- YInO2Se (space group P2/m, #10), pressurized to 10 GPa: DFT-PBEsol unit cell dimension a 4.389 Å, b lattice parameter 3.360 Å, c lattice constant 5.893 Å, theoretical density 6.289 g cm⁻³, average distance from each atom to its closest neighbor 2.241 Å, mean Y-site bond distance (CN = 2) 2.103 Å
- RbKH4N2 (space group Pm, #6): DFT (LDA) unit cell dimension a 4.553 Å, b lattice parameter 3.687 Å, c lattice constant 6.095 Å, theoretical density 2.567 g cm⁻³, average distance from each atom to its closest neighbor 1.465 Å, conventional unit cell angle β 98.19 °
- La2GaAlO6 (space group C2/m, #12), (001) biaxial strain, ε = -0.5%: DFT (LDA) unit cell dimension a 9.246 Å, b lattice parameter 5.332 Å, c lattice constant 5.411 Å, theoretical density 7.177 g cm⁻³, average distance from each atom to its closest neighbor 1.990 Å, d_min(Al–first shell) 1.878 Å
- Dy7Mn4HgGe12 (space group P4/m, #83): DFT-PBE unit cell dimension a 10.56 Å, c lattice constant 4.214 Å
- ordered Si1.5Ge0.5C (space group P3m1, #156): DFT-PBE unit cell dimension a 3.212 Å, c lattice constant 8.865 Å, theoretical density 3.792 g cm⁻³, average distance from each atom to its closest neighbor 1.991 Å
- LaNdO3 (space group P3m1, #156), (0001) biaxial strain, ε = +0.8%: DFT (LDA) unit cell dimension a 3.835 Å, c lattice constant 5.863 Å, theoretical density 7.362 g cm⁻³, average distance from each atom to its closest neighbor 2.351 Å, d_min(O–first shell) 2.273 Å, maximum first-shell O–neighbour separation r_max 3.050 Å
- TaNb2N3 (space group Cm), -1.6% biaxial strain in the (001) plane: DFT-r2SCAN unit cell dimension a 7.577 Å, b lattice parameter 2.901 Å, c lattice constant 5.914 Å, theoretical density 10.67 g cm⁻³, average distance from each atom to its closest neighbor 2.194 Å, d_min(Nb–first shell) 2.191 Å
- Ir3Co5 (space group Cmm2, #35): DFT-PBEsol unit cell dimension a 5.174 Å, b lattice parameter 7.216 Å, c lattice constant 5.096 Å, theoretical density 15.21 g cm⁻³, average distance from each atom to its closest neighbor 2.475 Å
- HfPt2Se6 (space group P-3m1, #164), uniaxial strain ∥ [1-100]: -1%: PBE+D3(BJ) unit cell dimension a 3.711 Å, c lattice constant 16.09 Å, theoretical density 8.967 g cm⁻³, average distance from each atom to its closest neighbor 2.561 Å, d_min(Hf–first shell) 2.667 Å, maximum first-shell Hf–neighbour separation r_max 2.675 Å
- FeCo2CSn (space group P4/mmm, #123), (001) biaxial strain, ε = +0.75%: DFT-PBE unit cell dimension a 3.868 Å, c lattice constant 3.873 Å, theoretical density 8.722 g cm⁻³, average distance from each atom to its closest neighbor 2.095 Å, d_min(Fe–first shell) 1.937 Å, maximum first-shell Fe–neighbour separation r_max 1.937 Å
- HoFe3Ge2 (space group P6/mmm, #191): DFT-PBE unit cell dimension a 5.209 Å, c lattice constant 3.864 Å
- Nb2Co21B6 (space group Fm-3m): DFT-PBE unit cell dimension a 10.49 Å [experimental value: a = 10.52 Å (Cr23C6 type (tau))]
- Sr2AlTaO6 (space group P4/mmm): DFT-r2SCAN unit cell dimension a 3.932 Å, c lattice constant 7.813 Å, theoretical density 6.588 g cm⁻³, average distance from each atom to its closest neighbor 2.084 Å
- rock-salt CsF (space group Fm-3m, #225), pressurized to 2 GPa: DFT-r2SCAN unit cell dimension a 5.886 Å, theoretical density 4.948 g cm⁻³, average distance from each atom to its closest neighbor 2.943 Å, d_min(Cs–first shell) 2.943 Å, maximum first-shell Cs–neighbour separation r_max 2.943 Å, (V − V_0)/V_0 -6.270 % [experimental value: CsF (Fm-3m) at ambient pressure: density = 4.64 g/cm³ (single crystal); CsF (NaCl structure, Fm-3m) at ambient pressure: a = 6.02 Å (293 K)]
- W3ReS8 (space group P-6m2, #187), pressurized to 1.5 GPa: rVV10 unit cell dimension a 3.206 Å, c lattice constant 24.32 Å, theoretical density 7.627 g cm⁻³, average distance from each atom to its closest neighbor 2.432 Å
- antiperovskite Mn4N (space group Pm-3m): DFT-PBE (remark: doubtful) unit cell dimension a 3.739 Å, theoretical density 7.424 g cm⁻³, average distance from each atom to its closest neighbor 2.025 Å [experimental value: a = 3.86 Å (ε, face-centered cubic), density = 6.789 g/cm³ (X-ray density)]
- CaFeSi2O6 (space group C2/c), -2% biaxial strain in the (100) plane: DFT-PBEsol unit cell dimension a 10.04 Å, b lattice parameter 8.658 Å, c lattice constant 5.076 Å, theoretical density 3.830 g cm⁻³, average distance from each atom to its closest neighbor 1.733 Å, d_min(O–first shell) 1.596 Å [experimental value: CaFeSi2O6 (C2/c): a = 9.843, b = 9.007, c = 5.24 Å (1.4 K, powder neutron diffraction, on the paper's own axes); unstrained CaFeSi2O6 (hedenbergite (monoclinic pyroxene), C2/c): density = 3.55 g/cm³]
- TiMoN (space group I-4m2, #119), (001) biaxial strain, ε = +0.8%: DFT-r2SCAN unit cell dimension a 4.280 Å, c lattice constant 7.875 Å, theoretical density 7.268 g cm⁻³, average distance from each atom to its closest neighbor 2.082 Å, d_min(Mo–first shell) 2.084 Å, maximum first-shell Mo–neighbour separation r_max 2.143 Å
- Ca2Ni6P5 (space group I4/mmm, #139), uniaxial strain ∥ [001]: -3%: DFT-PBEsol unit cell dimension a 3.861 Å, c lattice constant 22.88 Å, theoretical density 5.716 g cm⁻³, average distance from each atom to its closest neighbor 2.346 Å, d_min(Ca–first shell) 2.943 Å, maximum first-shell Ca–neighbour separation r_max 2.962 Å
- KCaCO3F (space group P-6m2, #187): DFT-PBEsol unit cell dimension a 5.077 Å, c lattice constant 4.443 Å, theoretical density 2.648 g cm⁻³, average distance from each atom to its closest neighbor 1.768 Å, d_min(O–first shell) 1.293 Å, maximum first-shell O–neighbour separation r_max 1.293 Å [experimental value: a = 5.101, c = 4.455 Å (295 K, diffraction)]
- Sc2Ni3C6 (space group Cmmm, #65): DFT-PBE unit cell dimension a 7.049 Å, b lattice parameter 7.798 Å, c lattice constant 3.498 Å
- Al2PAs (space group R3m), +0.5% uniaxial strain along [0001]: DFT-PBEsol unit cell dimension a 3.936 Å, c lattice constant 19.39 Å, theoretical density 3.061 g cm⁻³, average distance from each atom to its closest neighbor 2.395 Å, d_min(Al–first shell) 2.375 Å, maximum first-shell Al–neighbour separation r_max 2.461 Å
- δ-AuSn, pressurized to 1 GPa: DFT-PBEsol unit cell dimension a 4.319 Å, c lattice constant 5.524 Å, theoretical density 11.75 g cm⁻³, average distance from each atom to its closest neighbor 2.806 Å, d_min(Au–first shell) 2.762 Å, maximum first-shell Au–neighbour separation r_max 2.850 Å [experimental value: AuSn (NiAs (B8) type, P63/mmc) at ambient pressure: a = 4.323, c = 5.523 Å (powder, X-ray diffraction); AuSn (δ, P63/mmc) at ambient pressure: density = 11700 kg/m³, or 11.7 g/cm³]
- Cu4InGa3O8 (space group P-3m1, #164): DFT-PBE unit cell dimension a 3.094 Å, c lattice constant 23.24 Å, theoretical density 6.088 g cm⁻³, average distance from each atom to its closest neighbor 1.915 Å